Computed values

MGGAC predicts that Al₂N₅Sc₃ (I4/mmm) has a calculated energy gap of 0.94 eV.

HSE06+D3 predicts that TlCl2Br (Cm) (at 4.5 GPa) has a calculated energy gap of 2.89 eV.

DFT (r2SCAN) predicts that Mo₂PtRh (Cmmm) has a calculated energy gap of 0.00 eV.

DD-r2SCANH+SOC predicts that Ba₂Ga₂NbO₁₀Ta (P-1) (+2.4% biaxial (001) strain at constant perpendicular cell length) has a calculated energy gap of 5.50 eV.

WC predicts that GeIO₆Rb (P312) has a calculated energy gap of 2.83 eV.

optB88-vdW gives ScAuS2 (P3m1) a calculated energy gap of 1.13 eV.

hybrid DFT (HSE06) predicts that CsFr₃H₄Pt₂ (Amm2) (+3% biaxial (100) strain at constant perpendicular cell length) has a calculated energy gap of 2.02 eV.

vdW-DF2 predicts that AlGaSe₃ (Cmc2₁) has a calculated energy gap of 1.03 eV.

HISS gives MoP₄ (C2/m) a calculated energy gap of 0.00 eV.

BEEF-vdW predicts that Al₃GaNb₂ (R-3m) has a calculated energy gap of 0.00 eV.

hybrid DFT (HSE06) gives F₆IrRb (R-3m) a calculated energy gap of 1.86 eV.

In the lab, O2Zn (Pa-3) shows a band gap of 4.5 eV (nanostructure, optical measurement). r2SCAN+D4 gives O₂Zn (Pa-3) a calculated energy gap of 2.90 eV.

DFT (LDA) gives AlSb₆Y₅ (R3) a calculated energy gap of 0.00 eV.

DFT (LDA) predicts that AlGa₇S₈ (P3m1) has a calculated energy gap of 1.30 eV.

DD-r2SCANH gives Be₂Se₃Zn (Cc) a calculated energy gap of 4.07 eV.

PBEsol0+SOC gives CaMo₂O₈Pb (I-4) a calculated energy gap of 4.40 eV.

DFT (LDA) gives HfSeTe (P3m1) (under uniaxial strain of +3.6% in the [11-20] direction) a calculated energy gap of 0.00 eV.

hybrid DFT (HSE06) predicts that Mg₄N₆NbTa (Cm) (+0.8% biaxial strain parallel to (100)) has a calculated energy gap of 3.85 eV.

B1WC gives RbLiAg2Te2 (P-3m1) a calculated energy gap of 1.53 eV.

DFT (r2SCAN) gives MoCoAl2 (P4/mmm) (remark: not the ground state; doubtful) a calculated energy gap of 0.00 eV.

r2SCAN+D3(BJ) predicts that CsBaAs (P4/nmm) (on the lattice of CsBaP) has a calculated energy gap of 1.17 eV.

WC gives TiO (P-62m) a calculated energy gap of 0.00 eV.

r2SCAN+rVV10 predicts that Cu₂InLaO₄ (P-3m1) (+1.5% biaxial strain parallel to (0001)) has a calculated energy gap of 0.66 eV.

HISS gives Li₃S₄Sb (P-43m) a calculated energy gap of 2.77 eV.

hybrid DFT (HSE06) gives Ni₂PtTa (I4/mmm) a calculated energy gap of 0.00 eV.

HSEsol predicts that HgMgS₅Zn₃ (R3m) has a calculated energy gap of 1.88 eV.

DFT (PBEsol) gives TiAu5 (P-62m) a calculated energy gap of 0.00 eV.

hybrid DFT (HSE06) predicts that KBaTi2O6 (Fm-3m) has a calculated energy gap of 0.00 eV.

hybrid DFT (HSE06) predicts that Ga₂LaPd₂Y (P-3m1) (in the unit cell of LaScPd₂Ga₂) has a calculated energy gap of 0.00 eV.

hybrid DFT (HSE06) gives CN₂Nb₄Si (Pmm2) a calculated energy gap of 0.00 eV.

GW (G0W0@HSE06) gives B₂GeMgN₄ (I-42m) (under uniaxial strain of -2.4% in the [100] direction) a calculated energy gap of 4.64 eV.

DD-RSH-CAM predicts that KO₂Sc (P6₃/mmc) has a calculated energy gap of 7.19 eV.